Calculated properties

compound & symmetry & case & theory & remark & result & experiment \\
\hline
NiCu2 & C2/m & on the lattice of PtCu2 & DFT-HSE06 & - & density of states within about 0.2 eV of the Fermi level 0.312 states/eV per atom & - \\
Hf-Sc-Au-Zn compound HfScAu$_{8}$Zn$_{2}$ & P$\bar{1}$ & - & HSE12s & - & volume 18 Å³ per atom & - \\
Pd-Rh-Zn compound PdRh$_{2}$Zn & I$\bar{4}$m2 & - & HISS & - & volume 14 Å³ per atom & - \\
LaY4Cu & P4/mmm & - & HSEsol+SOC & - & volume 29 Å³ per atom & - \\
Cs$_{2}$PuBrCl$_{5}$ & Cm & - & DFT-PBEsol & - & calculated band gap 0.3 eV & - \\
Al3N2As & P3m1 & - & DFT-HSE06 & - & density of states within about 0.4 eV of the Fermi level 0.136 states/eV per atom & - \\
Ag-In-Sn compound AgInSn & Pmc2$_{1}$ & - & DFT-r2SCAN & - & lattice constant a 3.025 Å; lattice constant b 6.758 Å; lattice constant c 6.827 Å; density 8.124 g/cm³; mean distance to the nearest neighbour 2.947 Å & - \\
Cr-Fe-Al compound Cr$_{2}$FeAl & Pmmm & biaxially strained by +1.2% in the (001) plane & SCAN+rVV10 & doubtful & density of states within about 0.2 eV of the Fermi level 0.480 states/eV per atom; mean Fermi velocity 2.968 10⁵ m/s; spin polarisation near the Fermi level -59.07 %; largest spin moment on one atom 2.699 μB; energy relative to the unstrained cell 4.659 meV/atom; mean in-plane stress, positive in tension -1.130 GPa & - \\
Sr$_{2}$InSi (strontium indium silicide) & C2 & - & DFT-PBEsol & - & volume 31 Å³ per atom & - \\
Sn3Ge2C & I-4m2 & +1% uniaxial strain along [001] & DFT-HSE06 & - & calculated band gap 0.0 eV & - \\
NbSb (niobium antimonide) & P2$_{1}$3 & - & HISS & - & density of states within about 0.2 eV of the Fermi level 0.489 states/eV per atom & - \\
AgCd$_{2}$InS$_{4}$ (silver cadmium indium sulfide) & I$\bar{4}$2m & - & DFT-PBEsol & - & lowest optical phonon at the zone centre (negative if imaginary) 43.19 cm⁻¹ & - \\
B20 RuGe & P2$_{1}$3 & ε = +2% along [111], all other strain components zero & DFT-r2SCAN & - & mean distance to the nearest neighbour 2.458 Å; shortest distance from Ru to its first shell of neighbours 2.452 Å; longest distance from Ru to its first shell of neighbours 3.027 Å & - \\
AgCu2Zn4 & I4/mmm & on the lattice of MgCu2Zn4 & DFT (LDA) & - & density of states within about 0.2 eV of the Fermi level 0.230 states/eV per atom & - \\
Sc3NiAu2 & P4/mmm & - & DFT-r2SCAN & - & density of states within about 0.2 eV of the Fermi level 0.656 states/eV per atom; Drude plasma energy (mean over directions) 5.602 eV; Drude plasma energy (in the basal plane) 6.003 eV; resistivity times mean free path, ρλ (mean over directions) 9.663 10⁻¹⁶ Ω m²; resistivity times mean free path, ρλ (in the basal plane) 8.711 10⁻¹⁶ Ω m²; resistivity times mean free path, ρλ (along c) 12.36 10⁻¹⁶ Ω m² & - \\
rock-salt ScS & Fm-3m & - & M06-SX & - & calculated band gap 0.0 eV & band gap 0 eV (metallic, no gap) \\